Q: What does r²SCAN+rVV10 give for monoclinic K2MgHfSe4 (#10)?
A: The formation energy per atom is -1.55 eV atom⁻¹.

Task: estimate the r2SCAN meta-GGA result for rhombohedral SrC6 (#166).
Answer: formation energy per atom -0.08 eV atom⁻¹

Q: What does r2SCAN meta-GGA give for orthorhombic Rb2C2O4 (#55)?
A: The mass per unit volume is 3.35 g/cm^3 and the cohesive energy is 5.18 eV atom⁻¹.

Task: estimate the r²SCAN+rVV10 result for rhombohedral Ir3SbS7 (#146).
Answer: formation energy per atom -0.47 eV atom⁻¹

Task: estimate the r2SCAN meta-GGA result for cubic Sc3CdN (#221).
Answer: net magnetization 0.00 Bohr magnetons per atom

Q: What does DFT (PBE) give for tetragonal Ta2WOs (#131)?
A: The mass per unit volume is 18.28 g/cm^3, the energy above the convex hull of competing phases is 65 meV/atom, the cohesive energy is 8.50 eV atom⁻¹ and the DOS at EF is 0.50 per eV per atom.

Q: What does PBEsol+DMFT at 600 K give for orthorhombic Ba2FeTaO6 (#65) (double counting: following, kelvin: 600)?
A: The magnetic-ion contribution to the states at the poorer edge of the DMFT gap (0 if there is no gap or a wide band sets it) is 0.0 %.

Task: estimate the HSE06 hybrid DFT result for rhombohedral perovskite KNbO3.
Answer: volume 13.0 A^3/atom
When KNbO3 (P4mm) is measured, the volume is 12.98 Å³/atom (diffraction).

Task: estimate the DFT (PBE) result for monoclinic Ti2NiCu (#11).
Answer: mass per unit volume 6.48 g/cm^3, energy above the convex hull of competing phases 48 meV/atom, cohesive energy 4.94 eV atom⁻¹ and DOS at EF 1.14 per eV per atom

Q: What does r²SCAN+rVV10 give for cubic HeAlF3 (#227)?
A: The mass per unit volume is 2.58 g/cm^3, the energy above the convex hull of competing phases is 42 meV/atom and the cohesive energy is 4.37 eV atom⁻¹.

Task: estimate the HSE06 hybrid DFT result for triclinic CsNaAs2O6 (#1).
Answer: theoretical smallest valence-to-conduction band separation at the same k-point 5.40 eV

Task: estimate the r2SCAN meta-GGA result for MgMnGe (P4/nmm).
Answer: formation energy per atom -0.24 eV atom⁻¹

Task: estimate the DFT (PBEsol) result for rhombohedral La13Rh4Sb9Te4 (#146).
Answer: volume 30.4 A^3/atom

Q: What does r2SCAN meta-GGA give for hexagonal AgAlO2 (#194)?
A: The volume is 11.0 A^3/atom.
As measured, AgAlO2 (P63/mmc) has a volume of 11.09 Å³/atom (diffraction).

Q: What does DFT (PBE) give for Nb7Sb (Im-3m)?
A: The shear modulus of elasticity is 57 GPa and the elastic modulus (E) is 154 GPa.

Q: What does r2SCAN meta-GGA give for AgZn2AlTe4 (I-42m)?
A: The volume is 29.6 A^3/atom.